{"compound": "ScS", "space_group": "No. 225", "system": "cell parameters taken from YS", "method": "revPBE", "calculated electronic band gap [eV]": 0.00, "measured": "unstrained ScS (Fm-3m): band gap = 0 eV (a metal, no gap)"}
{"compound": "Al2Pt", "space_group": "I4/mmm", "method": "rSCAN", "calculated electronic band gap [eV]": 0.00, "measured": "Al2Pt (Fm-3m): band gap = 0 eV (a metal, no gap)"}
{"compound": "Cu2O", "space_group": "Pn-3m", "system": "at 8 GPa", "method": "r2SCAN", "cell length a [Å]": 4.181, "calculated density [g cm⁻³]": 6.503, "nearest-neighbor distance averaged over all atoms [Å]": 1.810, "d_min(O–first shell) [Å]": 1.810, "first-shell O bond distance (max.) [Å]": 1.810, "dilatation ΔV/V [%]": -5.278, "measured": "Cu2O (cubic, Pn-3m) at ambient pressure: a = 4.27 Å (300 K), density = 6 g/cm³ (298 K)"}
{"compound": "YTlTe2", "space_group": "No. 166", "method": "PBEsol", "atomic volume [Å³/atom]": 32.8}
{"compound": "fcc Al", "system": "+2% [001] uniaxial strain", "method": "vdW-DF", "electronic density of states near the Fermi level (within about 0.2 eV) [states/eV per atom]": 0.425, "mean Fermi speed [10⁵ m/s]": 14.59, "ħω_p (directional average) [eV]": 12.50, "Drude plasma frequency for light polarized in the basal plane [eV]": 12.40, "ωp ∥ c [eV]": 12.69, "⟨ρλ⟩ (orientational average) [10⁻¹⁶ Ω m²]": 5.068, "measured": "unstrained Al (Fm-3m): plasma energy = 15.1 eV (Drude plasma energy), plasma energy = 15.2 eV (from fit of measured dielectric function to free-electron model, optical), product of resistivity and mean free path = 7.6 10⁻¹⁶ Ω m² (single crystal, by Fuchs' model, residual resistivity against thickness)"}
{"compound": "YNaSe2", "space_group": "No. 166", "system": "(0001) in-plane biaxial strain of -2.4%, no out-of-plane cell relaxation", "method": "PBE", "energy difference ΔE with respect to the unstrained lattice [meV per atom]": 10.91, "avg. in-plane stress (+ = tension) [GPa]": -2.925}
{"compound": "MgGeN2", "space_group": "No. 156", "method": "PBEsol", "E_form [eV/atom]": -0.49}
{"compound": "Cu2NbTi", "space_group": "No. 187", "method": "r2SCAN", "calculated density [g cm⁻³]": 7.576, "nearest-neighbor distance averaged over all atoms [Å]": 2.719, "cell length a [Å]": 2.719, "length of lattice vector c [Å]": 9.174, "mean distance d_avg of the 12 nearest atoms from the Nb site [Å]": 2.769}
{"compound": "zinc blende GaP", "system": "-0.75% isotropic strain within the (001) plane", "method": "rSCAN", "hole effective mass mh* harmonically averaged over directions [m0]": 0.226, "energy difference ΔE with respect to the unstrained lattice [meV per atom]": 1.128, "avg. in-plane stress (+ = tension) [GPa]": -1.159, "measured": "unstrained GaP (F-43m): hole mass = 0.6 m_e (single value)"}
{"compound": "Al2NP", "space_group": "R3m", "system": "-2.4% biaxial strain in the (0001) plane, other dimensions held", "method": "HSEsol", "calculated electronic band gap [eV]": 0.00}
{"compound": "antifluorite Na2Se", "space_group": "Fm-3m", "method": "r2SCAN", "calculated electronic band gap [eV]": 2.68}
{"compound": "B2 AgMg", "system": "+1.5% isotropic strain within the (001) plane", "method": "PBE+D3(BJ)", "electronic density of states near the Fermi level (within about 0.2 eV) [states/eV per atom]": 0.272, "mean Fermi speed [10⁵ m/s]": 12.69, "ħω_p (directional average) [eV]": 8.568, "Drude plasma frequency for light polarized in the basal plane [eV]": 8.588, "ωp ∥ c [eV]": 8.527, "⟨ρλ⟩ (orientational average) [10⁻¹⁶ Ω m²]": 8.980}
{"compound": "zinc-blende CdSe", "space_group": "F-43m", "method": "PBEsol", "atomic volume [Å³/atom]": 28.2, "measured": "CdSe (P63mc): volume = 28.05 Å³/atom (diffraction)"}
{"compound": "AlPS4", "space_group": "No. 82", "method": "PBE0", "calculated minimum direct band gap [eV]": 4.438}
{"compound": "zinc-blende AlAs", "space_group": "F-43m", "system": "+3% uniaxial strain along [110]", "method": "GFN1-xTB (tight binding)", "energy difference ΔE with respect to the unstrained lattice [meV per atom]": 4.177, "uniaxial stress σ (positive in tension) [GPa]": 2.002}
{"compound": "AlGa2InP4", "space_group": "No. 115", "method": "LDA", "atomic volume [Å³/atom]": 21.2}